Simulation summary

[WC] BaAu5 (space group P6/mmm): average volume per atom = 22.0 Å3/atom; vs observed: volume = 21.23 Å³/atom (diffraction)
[r²SCAN] In2Ga5P3As4 (space group R3m): crystal density = 4.955 g cm⁻³, mean nearest-neighbor separation = 2.440 angstrom, lattice constant a = 4.033 angstrom, unit cell dimension c = 69.29 angstrom, mean bond length between the As site and its 4 nearest neighbours = 2.474 angstrom
[GW (G₀W₀@PBEsol)] tetragonal calcium titanium platinum oxide (Ca₂TiPtO₆) (space group I4/m, No. 87): calculated bandgap = 2.54 eV
[evGW0@PBEsol] monoclinic Sn₂HfS₅Se (space group Cm, No. 8), uniaxial strain ∥ [001]: -3%: calculated bandgap = 1.46 eV
[r²SCAN] tetragonal Ag₂MgSiS₄ (space group I4̄2m, No. 121), at 2 GPa: lattice constant a = 5.414 angstrom, unit cell dimension c = 11.50 angstrom, crystal density = 3.906 g cm⁻³, mean nearest-neighbor separation = 2.265 angstrom, minimum first-shell distance around S = 2.127 angstrom, longest S–neighbour distance in the first coordination sphere = 2.127 angstrom
[AM05] beta-Nb₂C (space group P3̄1m, No. 162): D(E) averaged from about 0.4 eV below to about 0.4 eV above EF = 0.498 states/eV per atom
[PBEsol] triclinic CdMg₅S₂Se₂Te₂ (space group P1, No. 1), lattice parameters set to Mg₅ZnS₂Se₂Te₂ values: lowest optical-branch frequency at the BZ center (negative for an imaginary mode) = 38.95 cm-1
[PBEsol] monoclinic Ga₂InBAs₃P (space group Cm, No. 8): longitudinal sound speed in the polycrystalline material = 5.083 km s⁻¹, polycrystalline shear wave velocity = 2.911 km s⁻¹, θD^el = 350.1 K
[MACE-MPA-0 (machine-learned potential)] orthorhombic Ta-Mo-Ir compound TaMoIr₂ (space group Pmmm, No. 47): bulk elastic modulus = 290 GPa
[SOGGA] monoclinic barium strontium indium arsenide (Ba₂SrIn₂As₄) (space group C2/m, No. 12): calculated bandgap = 0.00 eV
[EAM (force field)] MgWPd6 (space group P4/mmm): isotropic shear modulus μ (Hill approximation) = 31.07 GPa, Hill Young's modulus EH = 86.44 GPa, C11 = 152.6 GPa, C12 = 115.8 GPa, C13 = 125.1 GPa, C33 = 154.7 GPa
[rVV10] NbSnS2Se2 (space group P-3m1): average volume per atom = 23.1 Å3/atom
[HSE06] ZnS (space group P3m1), +2% biaxial strain in the (10-10) plane, other dimensions held: lowest optical-branch frequency at the BZ center (negative for an imaginary mode) = 27.71 cm-1
[HSE06] tetragonal indium niobium oxide (InNbO₃) (space group P4mm, No. 99) (remark: doubtful: two programs disagree under PBEsol): unit cell dimension c = 5.712 angstrom
[PBEsol] Ru2GeSi (space group Fm-3m): ΔHf = -0.48 eV/atom
[r2SCAN+D3(BJ)-ATM] tetragonal K₂Rb₄OTe₂ (space group I4/mmm, No. 139): static dielectric constant ε0 = 8.4